First-principles data

w-indium(III) nitride, Cl_N center, 1/18 substitution by WC (remark: doubtful: it includes the strain energy of another functional's geometry) => ΔE_sub 0.58 eV
AgCu6In intermetallic (P-6m2) by r2SCAN+rVV10 => DOS within ~0.4 eV of EF 0.250 states/eV per atom
palladium copper germanide Pd6Cu2Ge (C2/m), Ga_Ge center, 1/4 substitution by r2SCAN meta-GGA => ΔE_sub -0.49 eV
Cu3Au-type Pt3Sn by r2SCAN meta-GGA => atomic volume 16.3 A^3/atom; vs experiment: volume 16.00 Å³/atom (diffraction)
sodium magnesium copper fluoride NaMgCuF6 (P312), (11-20) slab, film thickness 10.3 Å by DFT (PBEsol) => max. atomic spin moment ms 1.114 μB
ordered Hf0.5Ti0.5Ni (010) surface (P21/m), film thickness 4.0 Å by r2SCAN meta-GGA => mean NN distance 2.357 Å, slab thickness between the outermost nuclei 1.890 Å, minimum interatomic distance 2.297 Å
YNiCuZn (R3m), (11-20) surface, 4.1 Å film by DFT-LDA => electron work function 4.24 eV
antiperovskite Ba3SnO (Pm-3m), P_O center, 1/8 substitution by MACE-MPA-0+D3(BJ) (machine-learned potential) => ΔE_sub 5.01 eV
copper hafnium phosphide Cu2HfP2 (C2/m) by r2SCAN meta-GGA => unit-cell edge length a 6.551 Å, b lattice parameter 3.782 Å, c lattice constant 6.134 Å, D_calc 8.032 g/cm^3, mean NN distance 2.371 Å, mean separation ⟨d⟩ between copper and its 4 closest neighbors 2.320 Å
Ti4AgIn3 (Fmmm), Zn substituting for In (next to 4 Ag and 8 Ti), 1 in 12 by r2SCAN meta-GGA => unit-cell edge length a 5.867 Å, b lattice parameter 5.871 Å, c lattice constant 16.89 Å, average bond length at the dopant site (12 nearest neighbors) 2.891 Å, ΔV_atom/V_atom -1.190 %
AgCu2Al5 (Cm), neutral Al vacancy (next to 8 Al and 5 Cu), 24-atom cell by DFT (PBEsol) => DOS within ~0.4 eV of EF 0.341 states/eV per atom
Mn2Pt5Zn intermetallic, (100) film, ≈8-Å-thick layer, film plane {110} in the underlying cubic frame, outermost Mn exchanged for V by HSE06 hybrid DFT => DOS within ~0.2 eV of EF 0.361 states/eV per atom, near-EF spin polarization -14.64 %, max. atomic spin moment ms 4.325 μB
lithium rhodium sulfide LiRhS2 (P-3m1), (10-10) slab, film thickness 6.2 Å by r2SCAN meta-GGA => mean NN distance 2.378 Å, slab thickness between the outermost nuclei 4.830 Å, minimum interatomic distance 2.319 Å
V3W3Mo (P-1) by r2SCAN meta-GGA => formation enthalpy -0.09 eV/atom
Ta5NbAs3P3 (P3m1), B_P center (site 1 of 3), 1/9 substitution by DFT (PBEsol) => DOS within ~0.4 eV of EF 0.386 states/eV per atom
Pt2NiCu5 intermetallic (R3m) by optB88-vdW => net magnetic moment μ 0.07 Bohr magnetons per atom
PtCu5Zn6 intermetallic (Immm), neutral Cu_Zn center (next to 7 Cu, 1 Pt and 4 Zn), 36-atom cell, chemical potentials of the pure elements by DFT (PBEsol) => E_form 0.17 eV
Ti3Sb (I4/mcm), (100) surface, 10.4 Å film by DFT-LDA (remark: doubtful: it includes the strain energy of another functional's geometry) => surface energy 1.64 J m-2
YZn2Ga2 intermetallic (P4/nmm), (100) slab, film thickness 6.1 Å by HSE12s (remark: doubtful: it includes the strain energy of another functional's geometry) => surface energy 1.19 J m-2
cobalt (0001) surface (P6/mmm), film thickness 10.4 Å by TASK => DOS within ~0.2 eV of EF 0.691 states/eV per atom, near-EF spin polarization -60.36 %, max. atomic spin moment ms 2.150 μB
chromium monoboride (Cmcm) by r2SCAN meta-GGA => atomic volume 8.2 A^3/atom; vs experiment: volume 8.55 Å³/atom (diffraction)
barium yttrium palladium oxide Ba2YPdO6 (Fm-3m) by MS-B86bl => DOS within ~0.4 eV of EF 0.811 states/eV per atom
titanium vanadium germanide TiVGe (I4/mmm), neutral Va_Ge center, 30-atom supercell by r2SCAN meta-GGA => DOS within ~0.4 eV of EF 0.671 states/eV per atom
MgZn2S2Se (010) surface (Imm2), film thickness 11.8 Å by SOGGA => surface energy 0.51 J m-2
vanadium sulfide V3S2 (I4/mmm), sheet, 2L by rVV10 => electron work function 4.52 eV
CoNi2Cu2Al5 intermetallic (P4mm), (110) slab, film thickness 8.2 Å by r2SCAN+rVV10 (remark: doubtful: it includes the strain energy of another functional's geometry) => surface energy 1.78 J m-2
francium tantalum chloride Fr2TaCl6 (Fm-3m) by DFT (PBEsol) => DOS within ~0.4 eV of EF 0.808 states/eV per atom
Ba8ZnGa2 intermetallic (P-1), neutral Ga_i center, 33-atom supercell by HSE06 hybrid DFT => DOS within ~0.4 eV of EF 0.804 states/eV per atom
lanthanum platinum tin phosphide LaPt2SnP (P4/nmm), (110) slab, film thickness 6.7 Å by r2SCAN meta-GGA => mean NN distance 2.624 Å, slab thickness between the outermost nuclei 4.868 Å, minimum interatomic distance 2.292 Å
tungsten telluride, Se_Te center in a sheet, doped with 12.5% selenium by r2SCAN meta-GGA (remark: doubtful) => ionization potential (IP) 4.95 eV
CaTlSCl (R3m), sheet, 1-layer by HSE06 hybrid DFT (remark: doubtful) => ionization potential (IP) 7.63 eV
hafnium mononitride (P63/mmc) by MS-B86bl (remark: doubtful) => mean carrier speed at the Fermi energy 5.132 10⁵ m/s